compound, symmetry, system, method, remark, result, measured
Sc5In2N7, C2/m, +0.8% biaxial strain in the (010) plane, PBEsol, -, "energy relative to the unstrained cell 1.908 meV/atom; mean in-plane stress, positive in tension 3.502 GPa", -
rock-salt SnTe, Fm-3m, -, PBEsol, -, bulk modulus 48 GPa, "bulk modulus 43.5 GPa (cubic, 300 K)"
fcc Co, -, ferromagnetic (001) planes stacked antiferromagnetically, PBEsol, -, density of states within about 0.4 eV of the Fermi level 2.172 states/eV per atom; largest spin moment on one atom 0.000 μB, "Co (cubic close-packed (fcc), nanocrystalline, Fm-3m): ordered moment 1.8 μB (film, 21.6 nm, for Co, 300 K, SQUID magnetometry)"
FeB-type TiSi, -, (001) plane strained biaxially by -1.5%, PET-OMat-S (machine-learned potential), -, volume 14.6 Å³ per atom, -
Mo1 W1, Imma, -, PBEsol, -, lattice constant a 3.145 Å; lattice constant b 4.447 Å; lattice constant c 8.885 Å; density 14.96 g/cm³; mean distance to the nearest neighbour 2.720 Å; shortest distance from W to its first shell of neighbours 2.720 Å, -
O6 Ru1 Sn1 Sr2, I4/m, -, WC, doubtful: it includes the strain energy of another functional's geometry, formation energy -2.12 eV per atom, -
S2 W1, P6_3/mmc, "biaxially strained by -3% in the (0001) plane, cell otherwise fixed", GW (G0W0@PBE), -, calculated band gap 1.23 eV, "unstrained S2 W1 (P63/mmc): band gap 1.35 eV (indirect, bulk)"
Cl6 Te1 Tl2, Fm-3m, under uniaxial strain of +2% in the [001] direction, GW (G0W0@PBE), -, calculated band gap 3.29 eV, -
Al1 Ga1 P2, R3m, -, PBE, -, lattice constant a 3.895 Å; lattice constant c 19.08 Å; density 3.154 g/cm³; mean distance to the nearest neighbour 2.383 Å, -
B2 RuAl, -, external pressure of 5 GPa, PBE, -, "density of states within about 0.2 eV of the Fermi level 0.779 states/eV per atom; mean Fermi velocity 5.637 10⁵ m/s; Drude plasma energy (mean over directions) 7.835 eV; resistivity times mean free path, ρλ (mean over directions) 5.538 10⁻¹⁶ Ω m²", -
Mo1 Si8 Ti1 Zr2, Amm2, at the lattice parameters of HfZr2TiSi8, r2SCAN, -, mean distance to the nearest neighbour 2.551 Å; mean distance from the Mo site to its 10 nearest neighbours 2.708 Å, -
Al1 Bi1 O6 Sr2, P4/mmm, -, PBEsol, -, density 6.532 g/cm³; mean distance to the nearest neighbour 2.108 Å; lattice constant a 4.023 Å; lattice constant c 7.965 Å; mean distance from the Al site to its 6 nearest neighbours 1.982 Å, -
6H-ZnS, -, P63mc starting geometry (form 2), PBE+D4, doubtful: it includes the strain energy of another functional's geometry, formation energy -0.94 eV per atom, ZnS (phase not stated): formation enthalpy -202.9 kJ/mol (298 K)
In1 O2 S2 Sb1, Cmmm, -, SCAN, doubtful, density of states within about 0.2 eV of the Fermi level 0.023 states/eV per atom, -
InBi3Te3, R3m, -, PBE+D3(BJ), -, volume 32.1 Å³ per atom, -
Co7 Ge6 Zr4, Im-3m, "uniaxial [001] strain of +3%, laterally clamped", PBE, -, calculated band gap 0.00 eV, -
Hf3VO8, C2/m, -, SevenNet-l3i5 (machine-learned potential), -, lowest optical phonon at the zone centre (negative if imaginary) 66.45 cm⁻¹, -
Co1 Pt1 W2, Pmm2, external pressure of 2 GPa, optB86b-vdW, -, volume 14.2 Å³ per atom, -
ScRuP, P-62m, -, PBEsol, -, volume 14.6 Å³ per atom, -
B2 TiRh, Pm-3m, -, LAK, doubtful, mean Fermi velocity 3.204 10⁵ m/s, -
As2 Ga6 P1 Sb3, P3m1, -, r2SCAN, -, bulk modulus 61 GPa, -
CdCuO2, P4/mmm, -, SevenNet-l3i5 (machine-learned potential), -, shear modulus (Hill average) 45.27 GPa; Young's modulus (Hill average) 121.8 GPa; elastic constant C11 264.7 GPa; elastic constant C12 164.1 GPa; elastic constant C13 51.34 GPa; elastic constant C33 184.2 GPa, -
hexagonal GaN, -, -, LDA, -, bulk modulus 203 GPa, "bulk modulus 187 GPa (wurtzite, bulk material, high-pressure X-ray diffraction)"
Ge7 Si1, Cm, external pressure of 2 GPa, PBE+rVV10L, -, density of states within about 0.2 eV of the Fermi level 0.025 states/eV per atom, -